First-principles data

hexagonal CuPd6Sb2 in P-62m
functional: SG4
calculated E_g: 0.00 eV

triclinic FITeZr in P1
functional: HSE06+D3
energy difference ΔE with respect to the R3m arrangement having 40% dissimilar-atom pairs: 11.11 meV/atom

rhombohedral Bi2Ge2S2Te3 in R3m, (0001) in-plane biaxial strain of -0.8%
functional: r2SCAN+rVV10
electron effective mass: 0.25 mₑ

TaTe2 in Pa-3
functional: r2SCAN+rVV10
near-Fermi-level density of states (DOS, window half-width ≈ 0.4 eV): 1.142 states/eV per atom
E − E_1T: 390.1 meV/atom

orthorhombic BiCd2PS6 in Cmc21
functional: SevenNet-0+D3(BJ) (machine-learned potential)
remark: without LO-TO splitting
highest optical phonon frequency at Γ: 523 cm^-1

cubic PdPtTi6 in Pm-3
functional: r²SCAN
E_f: -0.52 eV atom⁻¹

monoclinic ILiO2 in C2/c
functional: PBEsol
crystal density: 5.061 g cm⁻³
avg. NN distance r_NN: 1.989 angstrom
cell length a: 6.161 angstrom
lattice parameter b: 6.197 angstrom
unit-cell edge length c: 6.370 angstrom
conventional-cell β: 116.5 °

orthorhombic Co3GeSi in Cmcm, (001) in-plane biaxial strain of -2.4%
functional: PBEsol
calculated E_g: 0.00 eV

orthorhombic PbSe4Sn2Zn in Pmm2
functional: SevenNet-0 (machine-learned potential)
E_f: -0.45 eV atom⁻¹

tetragonal CuIrW in I4mm
functional: PET-OMat-S (machine-learned potential)
volume: 14.3 Å³/atom

CuAlS2 in P42/m
functional: WC
remark: doubtful: it relaxed to a cell whose proportions differ from the given one's by over 8%
volume: 21.4 Å³/atom
measured: CuAlS2 (I-42d): volume 18.38 Å³/atom (diffraction)

orthorhombic HgMn5 in Cmmm
functional: MACE-MPA-0 (machine-learned potential)
volume: 13.4 Å³/atom

CaScMn2Ge2 in P-3m1
functional: PBEsol
volume: 18.4 Å³/atom

rhombohedral Co7Mo3TaW2 in R3m
functional: PET-OMat-S (machine-learned potential)
B_0: 230 GPa

ScMn2B6 in Immm
functional: PBEsol
calculated E_g: 0.00 eV

triclinic C12H16Cl2AuN4O2 in P-1, (001) in-plane biaxial strain of -1.6%
functional: r2SCAN+D3(BJ)
cell length a: 3.737 angstrom
lattice parameter b: 7.791 angstrom
unit-cell edge length c: 12.58 angstrom
crystal density: 2.368 g cm⁻³
avg. NN distance r_NN: 1.243 angstrom
shortest bond length from Cl to its first coordination sphere: 2.517 angstrom